Simulation summary

With r2SCAN+rVV10, we obtain for NbMn2S6 (space group C2/m) a sliding barrier ΔE_slide of 2.38 meV/Å^2 and an energy barrier for interlayer sliding at the more resistant gap if two exist of 2.38 meV/Å^2.
Calculations on a (121)-oriented surface of Sr2SiS4 (space group Pnma) with r2SCAN yield a surface energy of 0.53 J m⁻².
Calculations on Ti5FeSb2 (space group I4/mcm) with r2SCAN yield a G of 61 GPa and a Young's modulus of 158 GPa.
Calculations on the (001) surface of Cs2ZnZrSe4 (space group Fddd) with r2SCAN yield a surface energy of 0.09 J m⁻².
Calculations on Au3Yb (space group Pmmn) with r2SCAN+rVV10 (remark: the magnetic order is undecided) yield a net spin moment of 0.00 μ_B/atom.
With r2SCAN+rVV10, we obtain for NbRuB (space group Pmma) a mass density of 9.38 g/cc, an energy above the convex hull of competing phases of 9 meV per atom, a cohesive energy of 7.22 eV per atom and an electronic density of states at the Fermi level N(EF) of 0.52 per eV per atom.
Calculations on ZrLi2N2 (space group P-3m1) with the study of doping limits (r2SCAN, against HSE06's band edges) yield an n-type pinning energy below the CBM of 0.005 eV.
Calculations on chalcopyrite CuAlSe2 (space group I-42d) with r2SCAN yield a G of 32 GPa and a Young's modulus of 83 GPa.
With r2SCAN, we obtain for a (201)-oriented surface of CuPdCa (space group Pnma) a vacuum work function of 3.16 eV.
Calculations on β-Y2Si2O7 with r2SCAN yield a V/N of 13.0 A^3/atom. In the lab, it shows a volume of 12.92 Å³/atom (280 K, diffraction).
With r2SCAN, we obtain for TiHfP (space group Pnma) a calculated electronic band gap of 0.00 eV.
Calculations on Al16Pd7Hf6 (space group Fm-3m) with r2SCAN yield a G of 89 GPa and a Young's modulus of 222 GPa.
With r2SCAN, we obtain for BiSr6O8 (space group Fm-3m) a ΔHf of -2.62 eV per atom.
Calculations on SnHfCu2 (space group P63/mmc) with r2SCAN yield an average formation energy E_f for a vacancy set of 0.48 eV.
With HSE06 with spin-orbit coupling where it matters, over all directions, we obtain for Ga2GeTe (space group I-42d) (carriers: electrons) a conduction-band effective mass of 0.06 m0.
With DD-r2SCANH with spin-orbit coupling, we obtain for Mg3TeSe2 (space group Cc) a calculated electronic band gap of 3.97 eV.